Simulation summary

We ran r²SCAN on TiCuIn (space group P6_3/mmc, #194) and found that its Fermi-level density of states is 0.714 per eV per atom.
We ran HSE on PbTi2O6 (space group C2/m, #12) and found that its calculated minimum direct band gap is 2.70 eV, its calculated band-gap energy (incl. SOC) is 2.38 eV, its mass per unit volume is 6.18 g/cm^3 and its energy relative to competing phases is 33 meV per atom.
When the (1-20) facet of Bi17In6AlO36 (space group P1, #1) is calculated with r²SCAN (remark: perhaps lowered by a distortion), the E_surf is 0.44 J m⁻².
We ran r²SCAN on ZrFe3Ge2 (space group P6/mmm, #191) and found that its highest magnetic moment on any atom is 2.61 Bohr magnetons, its μ_0M_s is 0.00 T, its abs((N_↑ − N_↓)/(N_↑ + N_↓)) at EF is 0.00 % and its FM stabilisation energy against the most favourable competing order is -101 meV per magnetic atom.
We ran r2SCAN+rVV10 on Ge4Te3Se (space group P2/c) and found that its net spin moment is 0.00 μB/atom.
When SmRh3Si2 (space group P6/mmm) is calculated with r²SCAN, the V/N is 16.1 Å³ per atom.
When the (013) facet of Y2Ir2Al (space group Immm, #71) is calculated with r²SCAN, the E_surf is 1.49 J m⁻².
We ran r²SCAN on Fe3Co5 (space group Cmmm) and found that its V/N is 11.3 Å³ per atom.
When Föppl-structure lithium peroxide is calculated with r²SCAN, the net spin moment is 0.00 μB/atom.
When TmNi2Ge2 (space group I4/mmm, #139) is calculated with r²SCAN (remark: 4f moments left out), the net spin moment is 0.00 μB/atom.
When an interstitial boron atom in BaLa8CoSi6O26 (space group P3, #143) is calculated with r2SCAN+U, the relaxation volume of one B interstitial is 36.4 Å^3 and the change in total magnetic moment of the cell on adding one B atom is -1 Bohr magnetons.
We ran r²SCAN on Ca4Mn2O7 (space group Cmce, #64) and found that its mass per unit volume is 3.96 g/cm^3, its energy relative to competing phases is 11 meV per atom and its E_coh is 5.49 eV per atom.
We ran r2SCAN+rVV10 on SbSe (space group P-3m1, #164) and found that its V/N is 28.1 Å³ per atom.
When Hf2Nb2C3 (space group C2/m, #12) is calculated with r²SCAN, the V/N is 13.4 Å³ per atom.
When Cu6TaNbS8 (space group P-4m2, #115) is calculated with the study of doping limits (r2SCAN, against HSE06's band edges), the n-type doping limit below the CBM is 0.68 eV, the p-type dopability limit above the valence band edge is -0.19 eV and the lesser of the p-type doping limit above EV and the n-type doping limit below EC is -0.19 eV.
We ran optB86b-vdW on La4Rh2Br3 (space group P-3m1, #164) and found that its V/N is 29.9 Å³ per atom.
We ran r2SCAN+U on Y16WMo15O48 (space group P-1, #2) and found that its mass per unit volume is 6.40 g/cm^3 and its energy relative to competing phases is 15 meV per atom.
We ran r2SCAN+rVV10 on Sc4Co3Cu (space group P4/mmm, #123) (remark: 48% if the elements aren't told apart) and found that its Wulff area ratio A_{hkl}/A_total for the dominant form is 30 %.
We ran r2SCAN0 on Be35MoO36 (space group P3m1, #156) and found that its V/N is 7.0 Å³ per atom.
We ran GGA-PBEsol on ScNi (space group Pm-3m) and found that its Wulff-shape surface energy Σγ_hkl A_hkl/ΣA_hkl is 1.521 J m⁻², its equilibrium morphology flatness is 1, its particle elongation (Gibbs–Wulff construction) is 1, its Wulff shape sphericity Ψ is 0.93 and its formation energy of a 5 nm nanoparticle is -0.316 eV per atom.
When Nb2BeGe (space group Amm2, #38) is calculated with r²SCAN, the V/N is 14.8 Å³ per atom.
We ran r²SCAN on La12Ni23Rh36Ga (space group P-6m2, #187) and found that its calculated energy gap is 0.00 eV.
When the (110) facet of Mg2CdTe3 (space group Cmc2_1, #36) is calculated with r²SCAN, the E_surf is 0.30 J m⁻².
In experiments on YCu (Pm-3m), the formation enthalpy is -39 kJ/mol. We ran r2SCAN+rVV10 on YCu (space group Pm-3m, #221) and found that its formation energy from the elements is -0.21 eV per atom.
When HgZnSe2 (space group R3m) is calculated with r²SCAN, the equilibrium morphology flatness is 1 and the Wulff-shape surface energy Σγ_hkl A_hkl/ΣA_hkl is 0.247 J m⁻².
When the (100) facet of Lu2MgS4 thiospinel is calculated with r2SCAN+rVV10 (remark: may be polar), the E_surf is 1.05 J m⁻².
When BaSr3Zr4O12 (space group Pm) is calculated with DD-r2SCANH with spin-orbit coupling, the calculated energy gap is 6.11 eV.
When MoPt5 (space group C2/m) is calculated with r²SCAN, the compression modulus is 285 GPa.
When TlY3O6 (space group Ia-3, #206) is calculated with HSE, the calculated energy gap is 2.81 eV.
We ran r2SCAN+rVV10, against HSE06's band edges on lithium incorporated on the rhodium sublattice in RhSe2Cl7 (space group P2_1/c, #14) and found that its acceptor level above the VBM is 2.01 eV and its deepest defect level measured from the nearest band edge is 1.24 eV.
When Ba3ZnTa2O9 (space group P-3m1) is calculated with DD-r2SCANH with spin-orbit coupling, the calculated energy gap is 5.77 eV.
We ran r2SCANh on Ti15TcS32 (space group Cm) and found that its formation energy from the elements is -1.46 eV per atom.